Simulation summary

formula & symmetry & system & functional & remark & result & measured \\
\hline
LiAlS₂ & P4̄m2, No. 115 & face: (0 0 1) & r2SCAN+rVV10 & - & contribution of {001} to the surface area of the equilibrium crystal shape (ECS) 14 % & - \\
Bi3AsTe6 & R3m & - & HSE06+D3 & - & computed VBM–CBM gap 0.45 eV & - \\
SrMgMo₆S₈ & P1, No. 1 & - & r2SCAN+rVV10 & - & magnetic moment per atom 0.00 μB/atom & - \\
WO₂ & P2₁, No. 4 & - & r2SCAN+U & - & compression modulus 250 GPa & - \\
HgZn₆O₇ & R3, No. 146 & - & HSE06 & - & formation energy -1.32 eV atom⁻¹ & - \\
Hg₃AsS₄Cl & P6₃mc, No. 186 & - & r2SCAN+rVV10 & - & D_calc 6.43 g/cm3; energy relative to competing phases 8 meV per atom; cohesive energy per atom 2.44 eV atom⁻¹ & - \\
(101)-oriented HfZrTa₂N₆ surface & Amm2, No. 38 & - & r2SCAN & - & surface energy σ 1.44 J m-2 & - \\
B₇O₂N₅F₂ & P2₁/m, No. 11 & - & r2SCAN+rVV10 & - & self-trapped hole (STH) level above E_v 0.46 eV; E_ST(h⁺) 0.01 eV & - \\
BeSi₂CN₂ & Cmc2₁, No. 36 & - & HSE06 & - & computed VBM–CBM gap 4.28 eV & - \\
WSi₂N₄ & R3m, No. 160 & - & HSE06 & - & computed VBM–CBM gap 2.60 eV & - \\
FrPaO3 & Pm-3m & (211) surface & r2SCAN+rVV10 & - & surface energy σ 1.03 J m-2 & - \\
YZnWO5 & Pbam & (010) surface & r2SCAN & - & surface energy σ 0.96 J m-2 & - \\
(001)-oriented RhZr₂Te₆ surface & C2/m, No. 12 & - & r2SCAN & - & WF 5.06 eV & - \\
CuTi₈Sn₇F₄₈ & P4/mmm, No. 123 & - & HSE06 & - & computed electronic band gap E_g with SOC included 1.79 eV & - \\
Zr₈CuB₁₅ & P6̄m2, No. 187 & nonmagnetic calculation & r2SCAN & - & D_calc 6.20 g/cm3; cohesive energy per atom 6.87 eV atom⁻¹; DOS at the Fermi level 0.194 per eV per atom & - \\
Sn₃SiO₄(PO₄)₂ & P1, No. 1 & - & HSE06 & - & computed VBM–CBM gap 5.11 eV & - \\
CaCu₃Ti₄O₁₂ & Im3̄, No. 204 & - & r2SCAN+U & - & modulus of rigidity (G) 124 GPa; modulus of elasticity 314 GPa & Young's modulus 256 GPa (powder, instrumented indentation) \\
CrB-type ScSi & - & - & r2SCAN with the RPA's correction & - & mean energy of a vacancy set including the random-phase approximation correction 2.11 eV & - \\
ZnBeTe₂ & P4̄m2, No. 115 & - & r2SCAN+rVV10 & - & formation energy -0.48 eV atom⁻¹ & - \\
(104̄)-oriented BaSrIr surface & P2₁/m, No. 11 & - & r2SCAN+rVV10 & - & WF 2.49 eV & - \\
Ba₂Th₂ScSb₃S₂ & I4/mmm, No. 139 & - & r2SCAN+rVV10 & - & compression modulus 65 GPa & - \\
Ta₁₆Ru₇ & I4/mmm, No. 139 & - & r2SCAN & - & formation energy -0.30 eV atom⁻¹ & - \\
Gd2O3 & R-3m & - & r2SCAN & - & compression modulus 135 GPa & Gd2O3 (C-type cubic, Ia-3): bulk modulus 118 GPa (Birch-Murnaghan fit with B0' = 13.9, high-pressure XRD) \\
Zr₂S & P4/nmm, No. 129 & - & r2SCAN+rVV10 & the magnetic order is undecided & magnetic moment per atom 0.00 μB/atom & - \\